{"formula": "SrHfO3", "sg": "Pnma", "xc": "r2SCAN meta-GGA", "cell volume per atom [Å³ per atom]": 14}
{"formula": "SrGeSe2", "sg": "Pmc21, #26", "xc": "r2SCAN+rVV10", "cell volume per atom [Å³ per atom]": 26}
{"formula": "Ag3VO4", "sg": "I-42m", "xc": "r2SCAN+rVV10", "cell volume per atom [Å³ per atom]": 15, "measured": "Ag3VO4 (C2/c): volume 14.55 Å³/atom (153 K, diffraction)"}
{"formula": "ScAl3N4", "sg": "Amm2", "xc": "r2SCAN meta-GGA", "cell volume per atom [Å³ per atom]": 11}
{"formula": "Ag2PbF8", "sg": "C2/m, #12", "xc": "r2SCAN+rVV10", "cell volume per atom [Å³ per atom]": 14}
{"formula": "Cu2SiTe2Se", "sg": "Cc, #9", "xc": "r2SCAN+rVV10", "cell volume per atom [Å³ per atom]": 24}
{"formula": "BiMg2MnO6", "sg": "P1, #1", "xc": "r2SCAN+U", "cell volume per atom [Å³ per atom]": 11}
{"formula": "Y3Zr2Sb3", "sg": "P63/mcm, #193", "xc": "r2SCAN meta-GGA", "cell volume per atom [Å³ per atom]": 25}
{"formula": "Hf3Cu4Ga4", "sg": "Immm, #71", "xc": "r2SCAN meta-GGA", "cell volume per atom [Å³ per atom]": 15}
{"formula": "NiTaO4", "sg": "P2/c, #13", "xc": "r2SCAN meta-GGA", "cell volume per atom [Å³ per atom]": 10}
{"formula": "Y4PtCd", "sg": "F-43m, #216", "xc": "r2SCAN meta-GGA", "cell volume per atom [Å³ per atom]": 27}
{"formula": "Li3Ni4SbO8", "sg": "C2/m, #12", "xc": "r2SCAN+U", "cell volume per atom [Å³ per atom]": 9}
{"formula": "SrCa2Ir", "sg": "Cmcm, #63", "xc": "r2SCAN meta-GGA", "cell volume per atom [Å³ per atom]": 31}
{"formula": "B20 RuGe", "sg": "P213", "xc": "r2SCAN+rVV10", "cell volume per atom [Å³ per atom]": 14}
{"formula": "Mo2Fe21C6", "sg": "Fm-3m, #225", "xc": "r2SCAN meta-GGA", "cell volume per atom [Å³ per atom]": 10}
{"formula": "Bi2GeTe4", "sg": "R-3m, #166", "xc": "vdW-DF3-opt2", "cell volume per atom [Å³ per atom]": 32, "measured": "volume 29.61 Å³/atom (diffraction)"}
{"formula": "PbNiF6", "sg": "R-3, #148", "xc": "r2SCAN+U", "cell volume per atom [Å³ per atom]": 13, "measured": "volume 13.71 Å³/atom (diffraction)"}
{"formula": "Ni2Zn3Ge", "sg": "Fd-3m", "xc": "r2SCAN meta-GGA", "cell volume per atom [Å³ per atom]": 13}
{"formula": "MgRh6GeAs3", "sg": "P-6m2, #187", "xc": "r2SCAN+rVV10", "cell volume per atom [Å³ per atom]": 15}
{"formula": "clinopyroxene NaCrGe2O6", "xc": "r2SCAN+U", "cell volume per atom [Å³ per atom]": 11, "measured": "volume 11.41 Å³/atom (295 K, diffraction)"}
{"formula": "NiTeO4", "sg": "P21/c, #14", "xc": "r2SCAN+U", "cell volume per atom [Å³ per atom]": 11}
{"formula": "TiMoNi6", "sg": "Pmm2, #25", "xc": "r2SCAN meta-GGA", "cell volume per atom [Å³ per atom]": 11}
{"formula": "AuAs2", "sg": "Pa-3, #205", "xc": "r2SCAN meta-GGA", "cell volume per atom [Å³ per atom]": 20}
{"formula": "HoFe2Si2", "sg": "I4/mmm, #139", "xc": "r2SCAN meta-GGA", "cell volume per atom [Å³ per atom]": 15}
{"formula": "AgCuCdSnS4", "sg": "I-4, #82", "xc": "r2SCAN meta-GGA", "cell volume per atom [Å³ per atom]": 23}
{"formula": "NaInSi2O6 pyroxene", "xc": "r2SCAN meta-GGA", "cell volume per atom [Å³ per atom]": 12, "measured": "volume 11.59 Å³/atom (diffraction)"}
{"formula": "K2MoF6", "sg": "P-3m1, #164", "xc": "r2SCAN+U", "cell volume per atom [Å³ per atom]": 15}
{"formula": "μ-Nb6Co7", "xc": "r2SCAN+rVV10", "cell volume per atom [Å³ per atom]": 14}
{"formula": "C2H5N3S2", "sg": "P21/c, #14", "xc": "r2SCAN+rVV10", "cell volume per atom [Å³ per atom]": 12}
{"formula": "Zr2Pd3Cd", "sg": "P4mm", "xc": "r2SCAN meta-GGA", "cell volume per atom [Å³ per atom]": 18}
{"formula": "AlGe", "sg": "P-1", "xc": "r2SCAN meta-GGA", "cell volume per atom [Å³ per atom]": 21}
{"formula": "Ni12Pt3Al", "sg": "P4/mmm, #123", "xc": "r2SCAN meta-GGA", "cell volume per atom [Å³ per atom]": 12}